Simulation summary

[DFT-PBEsol] Li2CaSiO4 in I-42m, No. 121: ρ = 2.980 g cm⁻³, average nearest-neighbor distance = 1.815 Å, lattice constant a = 5.027 Å, cell parameter along the c axis = 6.441 Å, ⟨d_NN⟩ (Si site, 4-fold coordination) = 1.648 Å; vs measured: a = 5.047, c = 6.486 Å (tetragonal I-42m)
[GFN1-xTB (tight binding)] B3N2P in I-4m2, +1% biaxial strain in the (100) plane: atomic volume = 7.9 Å3/atom
[DFT-PBEsol] δ-TiH2 in Fm-3m, at 3 GPa: lowest zone-centre optic mode frequency (negative when imaginary) = 1192 cm⁻¹
[DFT-PBEsol] B2NP in Pmc21: atomic volume = 8.6 Å3/atom
[optB88-vdW] CaAl2Ga2 in P-3m1, No. 164: formation energy per atom = -0.27 eV atom⁻¹
[DFT-PBE] scheelite-type HfSiO4 in I4_1/a, No. 88: atomic volume = 10.0 Å3/atom; vs measured: HfSiO4 (I41/amd): volume = 10.73 Å³/atom (diffraction)
[DFT-PBEsol] wurtzite BeS: G_VRH = 64.93 GPa, E_VRH = 159.2 GPa, elastic stiffness constant C11 = 190.1 GPa, elastic stiffness constant C12 = 57.14 GPa, elastic stiffness constant C13 = 39.01 GPa
[DFT-PBEsol] Ti2ZrC3 in I4/mmm: bulk modulus = 247 GPa
[PET-OMAD-S (machine-learned potential)] ZrPtSi in Pnma, No. 62: atomic volume = 16.0 Å3/atom; vs measured: volume = 16.17 Å³/atom (295 K, diffraction)
[DFT-PBEsol] luzonite Ga3AlAs4 in P-43m, No. 215: lowest zone-centre optic mode frequency (negative when imaginary) = 69.08 cm⁻¹, lattice thermal conductivity (κ_xx + κ_yy + κ_zz)/3 at 300 K = 29.36 W/m·K, directionally averaged lattice thermal conductivity at 300 K without isotope scattering = 29.83 W/m·K
[DFT-PBEsol] villiaumite (NaF), at 1.5 GPa (remark: without LO-TO splitting): highest Γ-point phonon frequency = 265 cm⁻¹; vs measured: NaF (Fm-3m) at ambient pressure: highest zone-centre phonon = 250.5 cm⁻¹
[HSE06@PBE] GaBP2 in P3m1: theoretical band gap E_g = 1.02 eV
[Stillinger-Weber (force field)] zinc-blende ZnSe in F-43m, -1.6% biaxial strain in the (001) plane: atomic volume = 22.4 Å3/atom; vs measured: unstrained ZnSe (F-43m): volume = 22.76 Å³/atom (diffraction)
[LDA+U] CsVBr3 in P6_3/mmc, No. 194: largest on-site spin moment = 2.547 μB; vs measured: ordered moment = 1.8 μB (CsNiCl3 type, for V, extrapolated to 0 K, neutron diffraction)
[DFT-r2SCAN] B3 ZnO, +1.2% uniaxial strain along [110]: m_h* (harmonic average over directions) = 0.492 m0, strain energy = 0.608 meV atom⁻¹, tension-positive uniaxial stress = 1.375 GPa; vs measured: unstrained ZnO (wurtzite, P63mc): hole mass = 0.59 m_e
[DFT-PBEsol] NbCu in P6_3/mmc, No. 194 (remark: doubtful): density of electronic states g(E) within roughly 0.2 eV on either side of the Fermi level = 0.595 states/eV per atom
[DFT (LDA)] Ag3Pd in Pm-3m, No. 221: density of electronic states g(E) within roughly 0.4 eV on either side of the Fermi level = 0.280 states/eV per atom, alloy formation energy referenced to the Fm-3m phases of silver and palladium = -47.06 meV atom⁻¹
[DFT-r2SCAN] LaCd2Ge2 in P-3m1, No. 164: density of electronic states g(E) within roughly 0.2 eV on either side of the Fermi level = 0.469 states/eV per atom, G_VRH = 24.60 GPa, E_VRH = 65.33 GPa, elastic stiffness constant C11 = 107.3 GPa, elastic stiffness constant C12 = 41.25 GPa, elastic stiffness constant C13 = 44.03 GPa
[DFT-PBEsol] AlIn3N4 in Cm: theoretical band gap E_g = 0.36 eV
[r2SCAN+rVV10] PdAuSn in I4/mmm, No. 139 (remark: doubtful: it includes the strain energy of another functional's geometry): formation energy per atom = -0.32 eV atom⁻¹
[DFT-PBEsol] ScAu in Pm-3m: lattice constant a = 3.357 Å, ρ = 10.62 g cm⁻³, average nearest-neighbor distance = 2.907 Å; vs measured: a = 3.369 Å (experimental lattice constant quoted from earlier work)
[DFT-PBE] YS in Fm-3m, on the lattice of YSe: bulk modulus = 51 GPa; vs measured: unstrained YS (Fm-3m): bulk modulus = 96.9 GPa (single crystal, sound velocity at 30 MHz)
[DFT-PBE] LuOF in R-3m: atomic volume = 12.8 Å3/atom
[DFT-PBE] TiWTaAl in F-43m, No. 216 (remark: without LO-TO splitting): highest Γ-point phonon frequency = 312 cm⁻¹
[PET-MAD-S 1.6 (machine-learned potential)] hcp Ag, -0.5% biaxial strain in the (0001) plane (remark: without LO-TO splitting): highest Γ-point phonon frequency = 160 cm⁻¹
[DFT-r2SCAN] LuNbO4 in I4_1/amd, No. 141: theoretical smallest direct gap = 4.469 eV
[DFT (LDA)] C15 Rh2La in Fd-3m, No. 227: density of electronic states g(E) within roughly 0.2 eV on either side of the Fermi level = 0.462 states/eV per atom
[DFT-PBEsol] TaMo3 in Fm-3m, No. 225: ρ = 12.30 g cm⁻³, average nearest-neighbor distance = 2.739 Å, lattice constant a = 6.326 Å, average distance from Mo to its 8 nearest neighbors = 2.739 Å, average distance from Ta to its 8 nearest neighbors = 2.739 Å
[DFT-PBEsol] Hf2Si in I4/mcm: formation energy per atom = -0.80 eV atom⁻¹; vs measured: formation enthalpy = -190 kJ/mol (298 K)
[PBEsol on HSE06 bands+SOC] AlB2N3 in I-4m2, No. 119, +1.6% biaxial strain in the (001) plane: one-third of the trace of the electron mobility tensor at 300 K = 627.0 cm²/(V s), directionally averaged electron mobility in the plane of the applied strain at T = 300 K = 722.2 cm²/(V s), directionally averaged hole mobility at 300 K = 62.83 cm²/(V s), μ_h (strain-plane average, 300 K) = 64.74 cm²/(V s), 300 K hole mobility in the direction normal to the strained plane = 58.99 cm²/(V s)
[DFT-PBE] InAl2N2Sb in I-4m2, No. 119: density of electronic states g(E) within roughly 0.2 eV on either side of the Fermi level = 0.381 states/eV per atom
[DFT-r2SCAN] NiAgRu2 in P4/mmm, No. 123: direction-averaged resistivity scaling figure of merit (ρ_0λ) = 5.703 10⁻¹⁶ Ω m², product of resistivity and electron mean free path in the ab plane = 4.979 10⁻¹⁶ Ω m², ρλ along the c-axis = 8.041 10⁻¹⁶ Ω m², polycrystalline Poisson's ratio ν (Hill average) = 0.344, aggregate compressional wave velocity V_P = 5.467 km s⁻¹, transverse sound velocity v_t of the polycrystalline aggregate = 2.664 km s⁻¹